Calculated properties

Crystal & Symmetry & Functional & Volume [Å³ per atom] & observed \\
\hline
HfZrWN$_3$ & C2 & SevenNet-0 (machine-learned potential) & 11.4 & - \\
Mg$_4$CdS$_5$ & I-4m2 & PET-OMAD-S+D3(BJ) (machine-learned potential) & 22.3 & - \\
PbGe & F-43m & LDA & 31.2 & - \\
LaBi$_3$ & Pm-3m & PET-MAD-S 1.6 (machine-learned potential) & 31.0 & - \\
MgZnSSe & P3m1 & PET-MAD-S 1.6 (machine-learned potential) & 22.8 & - \\
AlGaP$_2$ & P3m1 & PET-OMAD-S (machine-learned potential) & 20.3 & - \\
NbW & Pm-3m & AM05 & 16.4 & - \\
TiSi & Cmmm & PBEsol & 14.2 & - \\
YSc3HfZrO10 & Cm & SevenNet-0 (machine-learned potential) & 14.4 & - \\
MnRhP$_4$ & P2/m & CHGNet 0.3.0 (machine-learned potential) & 13.9 & - \\
ZnCdS$_2$ & P-4m2 & PBE+U & 22.7 & - \\
GeSc$_2$S$_4$ & I-4m2 & LDA & 19.3 & - \\
Al & - & PBEsol & 16.2 & volume = 16.60 Å³/atom (diffraction) \\
PdPt$_2$Ni$_3$Ge$_2$Si & Pm & PET-OMat-S (machine-learned potential) & 13.7 & - \\
matlockite-type LaOCl & - & PBE & 19.9 & volume = 19.46 Å³/atom (diffraction) \\
β-W-type Nb$_3$In & - & PBEsol & 18.2 & volume = 18.64 Å³/atom (diffraction) \\
CuAgCl2 & P-4m2 & GFN1-xTB (tight binding) & 23.8 & - \\
Ta$_2$O$_5$ & Pmmn & PBEsol & 13.8 & Ta2O5 (Pmmm): volume = 12.73 Å³/atom (diffraction) \\
SiGe & Fmmm & MACE-MPA-0 (machine-learned potential) & 17.4 & - \\
MgCuP & Pnma & PBEsol & 14.5 & - \\
Sr$_2$ZrTiO$_6$ & P4mm & r2SCAN & 13.2 & - \\
high-temperature clinoenstatite (MgSiO$_3$) & C2/c & PBEsol & 10.8 & MgSiO3 (Pbca): volume = 10.42 Å³/atom (diffraction) \\
Hf$_2$ZrTiO$_8$ & P2 & MACE-MPA-0 (machine-learned potential) & 13.8 & - \\
ScAlN$_2$ & C2/m & PET-OMAD-S (machine-learned potential) & 9.8 & - \\